PBEsol gives TaW2Nb (F-43m) (on the lattice of TaW2Mo) (remark: doubtful) a mean free path l_e of conduction electrons at 300 K of 13.98 nm.
PBEsol gives rhombohedral AlBN2 (R3m) ((0001)-plane biaxial strain: +1.6%) an out-of-plane strain ε_⊥ for the (0001) orientation of -0.477 %.
LDA predicts that B2NP (P-4m2) has a mean atomic volume of 8.4 Å3/atom.
PBEsol predicts that Cu2O (Pn-3m) (at 8 GPa) has a frequency of the lowest Γ-point optical mode (negative values denote imaginary frequencies) of 55.35 cm-1.
PBEsol gives L12 AgPd3 a bulk modulus B of 180 GPa.
MEAM (force field) gives osbornite (titanium(III) nitride) (uniaxial strain ε = +2.4% along [111]) (remark: without LO-TO splitting) a highest Γ-point phonon frequency of 537 cm-1.
PBEsol predicts that rhombohedral TiSiC2 (R3m) (uniaxial strain ε = -1% along [1-100]) has an aggregate compressional wave velocity V_P of 8.736 km/s, a polycrystalline transverse sound velocity of 4.121 km/s and a Debye temperature derived from elastic moduli of 611.4 K.
GFN1-xTB (tight binding) predicts that fcc copper ((001)-plane biaxial strain: -2.25%) has a mean atomic volume of 13.8 Å3/atom. As measured, unstrained Cu (Fm-3m) has a volume of 11.49 Å³/atom (180 K, diffraction).
revTPSS predicts that Ga2AlP2As (I-4m2) has a directionally averaged hole effective mass (harmonic mean) of 0.227 m0.
PBEsol gives tetragonal magnesium zinc oxide (MgZnO2) (I-42d) a conduction-band effective mass of 0.27 m0.
PBEsol gives wurtzite zinc monoxide (P6_3mc) (at p = 6 GPa) (remark: without LO-TO splitting) a highest Γ-point phonon frequency of 560 cm-1. As measured, ZnO (P63mc) at ambient pressure has a highest zone-centre phonon of 551.7 cm⁻¹ (single crystal, 10 K, inelastic neutron scattering).
r2SCAN gives cubic Ta-W-Ti compound TaWTi2 (F-43m) (remark: doubtful) a formation energy of -0.01 eV/atom.
PET-OMAD-S (machine-learned potential) gives cubic lithium magnesium palladium antimonide (LiMgPdSb) (F-43m) a mean atomic volume of 16.9 Å3/atom.
GW (G0W0 from PBE) predicts that rock-salt magnesium monosulfide (Fm-3m) has a calculated band gap E_g of 4.27 eV.
PBEsol predicts that α-lanthanum carbide (uniaxial strain ε = +2% along [110]) has a mean lateral strain ε_lat of -0.312 %.
PBE predicts that SiGe (P-6m2) (+3.6% biaxial strain in the (0001) plane) has an energy difference ΔE with respect to the unstrained lattice of 30.69 meV atom⁻¹ and an average of the two in-plane principal stresses (tension taken as positive) of 5.663 GPa.
PET-OMAD-S (machine-learned potential) gives rock-salt KCl (Fm-3m) (at 4 GPa) a bulk modulus B of 37 GPa. As measured, KCl (NaCl structure, Fm-3m) at ambient pressure has a bulk modulus of 17.4 GPa (298 K, adiabatic).
PBEsol gives face-centered cubic aluminium ((001)-plane biaxial strain: +1.5%, cell clamped out of plane) (remark: doubtful: the k-mesh, or the interpolation on it, may be too coarse) an energy difference ΔE with respect to the unstrained lattice of 5.104 meV atom⁻¹ and an average of the two in-plane principal stresses (tension taken as positive) of 2.905 GPa.
r2SCAN gives trigonal Ru-Ir-Pt-Cu compound RuIrPtCu (P3m1) (remark: without LO-TO splitting) a highest Γ-point phonon frequency of 259 cm-1.
PW91 gives zinc-blende beryllium telluride (uniaxial strain ε = +2% along [111]) a directionally averaged hole effective mass (harmonic mean) of 0.292 m0, an energy difference ΔE with respect to the unstrained lattice of 3.138 meV atom⁻¹ and a longitudinal stress in uniaxial tension (+) or compression (−) of 2.208 GPa.
HSE06@PBE predicts that rhombohedral GaBP2 (R3m) has a calculated band gap E_g of 1.11 eV.
revPBE gives trigonal BeCdSSe (P3m1) ((0001)-plane biaxial strain: -0.75%) a calculated direct band gap of 1.114 eV.
HSE06@PBE gives zinc-blende boron monophosphide a calculated band gap E_g of 1.96 eV. Measurements on it find a band gap of 2.0 eV (zinc blende).
WC predicts that hcp elemental magnesium (at p = 1 GPa) has a Fermi velocity averaged over the Fermi surface of 10.31 10⁵ m/s.
r2SCAN predicts that Ag (Fm-3m) has a bulk modulus B of 104 GPa. As measured, it has a bulk modulus of 100.7 GPa (fcc).
HSE06 predicts that cubic mercury(II) telluride (F-43m) (at p = 2 GPa) has a calculated band gap E_g of 0.00 eV. Experiment gives HgTe (zincblende, F-43m) at ambient pressure a band gap of 0.0 eV (298 K, zero-gap, direct).
PBE gives tetragonal magnesium zinc fluoride (MgZnF4) (I4_1md) a conduction-band effective mass of 0.50 m0.
GW (G0W0 from LDA) predicts that rock-salt barium monosulfide (Fm-3m) has a calculated direct band gap of 3.725 eV. Measurements on it find a smallest direct gap of 3.94 eV (NaCl type, single crystal, 2 K, direct gap at X point).
LAK gives NbW (Pm-3m) a density of states within about 0.4 eV of the Fermi energy of 0.717 states/eV per atom and a ΔH_mix from the Im-3m end members Nb and W of -7.164 meV atom⁻¹.
Stillinger-Weber (force field) predicts that wurtzite zinc monosulfide (ε = -3% along [0001], all other strain components zero) has an energy difference ΔE with respect to the unstrained lattice of 7.951 meV atom⁻¹ and a longitudinal stress in uniaxial tension (+) or compression (−) of -4.986 GPa.
WC gives trigonal TaNbCN (P3m1) a mean atomic volume of 13.4 Å3/atom.
PBE predicts that tetragonal barium gold sulfide (BaAu2S2) (I4/mmm) has a mean atomic volume of 23.1 Å3/atom. In the lab, BaAu2S2 (I41/amd) shows a volume of 26.10 Å³/atom (293 K, diffraction).